First-principles data

Formula	Symmetry	System	Method	Remark	Result	experiment
ZrNbAlC	P-6m2	-	DFT (PBEsol)	-	E_form -0.7 eV/atom	-
L12 CuAu3	-	+2% biaxial strain parallel to (110)	HISS	-	energy relative to the unstrained structure 6.200 meV atom⁻¹; mean in-plane stress (negative in compression) 3.613 GPa	-
In3SnGe2Sb3	R3	-	SevenNet-l3i5 (machine-learned potential)	-	bulk modulus 33 GPa	-
CuTlGeS4	I-4	-	DFT (r2SCAN)	without LO-TO splitting	highest optical phonon frequency at Γ 380 cm^-1	-
TiTeSe2S2	P-1	-	r2SCAN+D3(BJ)	without LO-TO splitting	highest optical phonon frequency at Γ 321 cm^-1	-
Rb3BAs2	C2/c	[001], [010] shear strain component = +3.6%	DFT (LDA)	-	energy relative to the unstrained structure 1.070 meV atom⁻¹; τ 0.298 GPa	-
MnFe2Si	Fm-3m	+3.6% shear strain between [110] and [001]	r2SCAN+SOC	-	total magnetic moment per atom 0.8 μ_B/atom	unstrained MnFe2Si (Fm-3m): saturation moment per atom = 0.575 μB (saturation magnetization)
RuPtP	F-43m	-	DFT (PBEsol)	-	E_form -0.5 eV/atom	-
cubic Laves phase V2Hf	-	-	rMS-RPBEl	-	average DOS within approximately ±0.2 eV of the Fermi level 2.224 states/eV per atom	-
ZnRbCsSe	F-43m	-	DFT (PBEsol)	-	electron effective mass 0.32 m0	-
Hg2Cd3MgTe6	P3m1	+3.6% [1-100] uniaxial strain, lateral dimensions fixed	DFT (r2SCAN)	-	energy relative to the unstrained structure 8.069 meV atom⁻¹; uniaxial normal stress (compression negative) 2.004 GPa	-
AlYCd	P6_3/mmc	-	DFT (PBEsol)	-	E_form -0.4 eV/atom	-